In experiments on HfMo2 (Fd-3m), a = 7.545 Å (diffraction). In experiments on HfMo2 (phase not stated), the density is 11.5 g/cm³ (approximate). When cubic Laves phase HfMo2 is calculated with DFT-PBEsol, the ρ_calc is 11.69 g/cm3, the mean distance to the closest neighbouring atom is 2.802 Å, the a-axis lattice constant is 7.495 Å and the mean distance d_avg of the 6 nearest atoms from the Mo site is 2.650 Å.
In the lab, CdTe (F-43m) shows a density of 5.86 g/cm³ (300 K). We ran DFT (r2SCAN) on CdTe [P63/mmc, #194] and found that its ρ_calc is 6.990 g/cm3, its mean distance to the closest neighbouring atom is 3.055 Å, its a-axis lattice constant is 4.311 Å, its unit-cell parameter c is 7.085 Å and its d_min(Cd–any atom) is 3.055 Å.
We ran DFT-PBEsol on WTiC [Cmmm] and found that its ρ_calc is 10.77 g/cm3, its mean distance to the closest neighbouring atom is 2.059 Å, its a-axis lattice constant is 6.958 Å, its length of lattice vector b is 7.025 Å, its unit-cell parameter c is 3.075 Å and its mean distance d_avg of the 3 nearest atoms from the W site is 2.084 Å.
We ran DFT-PBEsol on CsNa3F4 [Pm-3m] and found that its ρ_calc is 3.191 g/cm3, its mean distance to the closest neighbouring atom is 2.624 Å, its a-axis lattice constant is 5.249 Å, its mean bond length at the Cs site for 6-fold coordination is 2.624 Å and its mean bond length at the Na site for 6-fold coordination is 2.624 Å.
When ZrSi2N3 [P-3m1] is calculated with DFT-PBEsol, the ρ_calc is 5.673 g/cm3, the mean distance to the closest neighbouring atom is 1.997 Å, the a-axis lattice constant is 2.859 Å, the unit-cell parameter c is 7.834 Å and the mean distance d_avg of the 6 nearest atoms from the Si site is 1.965 Å.
When Hg4TeSe3 [P-43m, #215] is calculated with DFT-PBEsol, the ρ_calc is 7.970 g/cm3, the mean distance to the closest neighbouring atom is 2.690 Å, the a-axis lattice constant is 6.241 Å, the mean bond length at the Te site for 4-fold coordination is 2.784 Å and the mean bond length at the Se site for 4-fold coordination is 2.677 Å.
When ZrMoNb2N4 [P-6m2, #187] is calculated with DFT-PBEsol, the ρ_calc is 8.427 g/cm3, the mean distance to the closest neighbouring atom is 2.177 Å, the a-axis lattice constant is 2.984 Å, the unit-cell parameter c is 10.97 Å and the mean distance d_avg of the 6 nearest atoms from the Mo site is 2.170 Å.
We ran DFT-PBEsol on HgCdSeTe [Pmm2, #25] and found that its ρ_calc is 6.856 g/cm3, its mean distance to the closest neighbouring atom is 2.702 Å, its a-axis lattice constant is 4.473 Å, its length of lattice vector b is 4.475 Å, its unit-cell parameter c is 6.287 Å and its mean distance d_avg of the 4 nearest atoms from the Hg site is 2.742 Å.
In the lab, Rb2S (Fm-3m) shows a density of 2.912 g/cm³ (given as specific gravity) and a = 7.65 Å. When antifluorite Rb2S [Fm-3m] is calculated with DFT-PBEsol, the ρ_calc is 2.978 g/cm3, the mean distance to the closest neighbouring atom is 3.325 Å, the a-axis lattice constant is 7.679 Å and the mean distance d_avg of the 4 nearest atoms from the Rb site is 3.325 Å.
When half-Heusler HfPtGe (+1% biaxial strain in the (110) plane) is calculated with DFT-PBEsol, the ρ_calc is 12.83 g/cm3, the mean distance to the closest neighbouring atom is 2.646 Å, the minimum first-shell distance around Hf is 2.650 Å, the first-shell Hf bond distance (max.) is 2.664 Å and the perpendicular strain ε⊥ along the (110) normal is -0.875 %.
In the lab, HgS (phase not stated) shows a density of 7.73 g/cm³. We ran DFT-PBEsol on wurtzite HgS [P63mc] and found that its ρ_calc is 7.564 g/cm3, its a-axis lattice constant is 4.167 Å, its unit-cell parameter c is 6.795 Å and its mean distance d_avg of the 4 nearest atoms from the Hg site is 2.550 Å.
When ZnCdTe2 [P-4m2, #115] is calculated with DFT-PBEsol, the ρ_calc is 5.805 g/cm3, the mean distance to the closest neighbouring atom is 2.685 Å, the a-axis lattice constant is 4.429 Å, the unit-cell parameter c is 6.315 Å and the mean distance d_avg of the 4 nearest atoms from the Zn site is 2.648 Å.
We ran DFT-PBEsol on TaTiAl6 [Cmmm, #65] and found that its ρ_calc is 5.201 g/cm3, its mean distance to the closest neighbouring atom is 2.696 Å, its a-axis lattice constant is 5.403 Å, its length of lattice vector b is 8.547 Å, its unit-cell parameter c is 5.402 Å and its mean bond length at the Ti site for 12-fold coordination is 2.809 Å.
We ran DFT-PBEsol on LuNiBC [P4/nmm, #129] and found that its ρ_calc is 9.574 g/cm3, its mean distance to the closest neighbouring atom is 1.842 Å, its a-axis lattice constant is 3.452 Å, its unit-cell parameter c is 7.465 Å and its mean distance d_avg of the 5 nearest atoms from the Lu site is 2.418 Å.
In experiments on ScCl3 (D0_5 type, R-3), the density is 2.39 g/cm³. When ScCl3 [Pm-3m, #221] is calculated with DFT (r2SCAN), the ρ_calc is 2.050 g/cm3, the mean distance to the closest neighbouring atom is 2.484 Å, the a-axis lattice constant is 4.968 Å and the mean distance d_avg of the 2 nearest atoms from the Cl site is 2.484 Å.
Measurements on TiNi2Ga (Fm-3m) find a = 5.88 Å (diffraction). We ran DFT-PBEsol on Heusler TiNi2Ga and found that its ρ_calc is 7.963 g/cm3, its mean distance to the closest neighbouring atom is 2.515 Å, its a-axis lattice constant is 5.809 Å and its mean distance d_avg of the 8 nearest atoms from the Ga site is 2.515 Å.
Experiment gives RbBr (cubic, Fm-3m) a density of 3.35 g/cm³ (298 K). We ran DFT-PBEsol on CsCl-type RbBr [Pm-3m] and found that its ρ_calc is 4.057 g/cm3, its mean distance to the closest neighbouring atom is 3.529 Å, its a-axis lattice constant is 4.075 Å and its mean distance d_avg of the 8 nearest atoms from the Rb site is 3.529 Å.
When YZnPb [F-43m, #216] is calculated with DFT-PBEsol, the ρ_calc is 8.188 g/cm3, the mean distance to the closest neighbouring atom is 2.877 Å, the a-axis lattice constant is 6.644 Å and the mean distance d_avg of the 8 nearest atoms from the Zn site is 2.877 Å.
When Hg3PbF8 [Pm-3m] is calculated with DFT-PBEsol, the ρ_calc is 8.966 g/cm3, the mean distance to the closest neighbouring atom is 2.426 Å, the a-axis lattice constant is 5.625 Å, the mean bond length at the Pb site for 8-fold coordination is 2.481 Å and the mean bond length at the Hg site for 8-fold coordination is 2.421 Å.
When HgZnS2 [R3m, #160] is calculated with DFT-PBEsol, the ρ_calc is 6.170 g/cm3, the mean distance to the closest neighbouring atom is 2.376 Å, the a-axis lattice constant is 3.956 Å, the unit-cell parameter c is 19.66 Å and the mean distance d_avg of the 4 nearest atoms from the Hg site is 2.515 Å.
We ran DFT-PBEsol on ScTiN2 [P4/mmm, #123] (1 + 1 superlattice) and found that its ρ_calc is 4.960 g/cm3, its mean distance to the closest neighbouring atom is 2.158 Å, its a-axis lattice constant is 3.061 Å, its unit-cell parameter c is 4.316 Å, its mean bond length at the Ti site for 6-fold coordination is 2.163 Å and its mean bond length at the Sc site for 6-fold coordination is 2.163 Å.
When NaCl-type ScAs (-1.2% biaxial strain in the (001) plane) is calculated with DFT-PBEsol, the ρ_calc is 5.131 g/cm3, the mean distance to the closest neighbouring atom is 2.673 Å, the minimum first-shell distance around As is 2.673 Å, the first-shell As bond distance (max.) is 2.715 Å and the perpendicular strain ε⊥ along the (001) normal is 0.360 %.
When In4Sb3P [P-43m, #215] is calculated with DFT-PBEsol, the ρ_calc is 5.520 g/cm3, the mean distance to the closest neighbouring atom is 2.683 Å, the a-axis lattice constant is 6.361 Å, the mean bond length at the P site for 4-fold coordination is 2.609 Å and the mean bond length at the Sb site for 4-fold coordination is 2.806 Å.
We ran DFT-PBEsol on ZrMoC [I41md] and found that its ρ_calc is 7.644 g/cm3, its mean distance to the closest neighbouring atom is 2.083 Å, its a-axis lattice constant is 4.426 Å, its unit-cell parameter c is 8.836 Å and its mean distance d_avg of the 3 nearest atoms from the Zr site is 2.211 Å.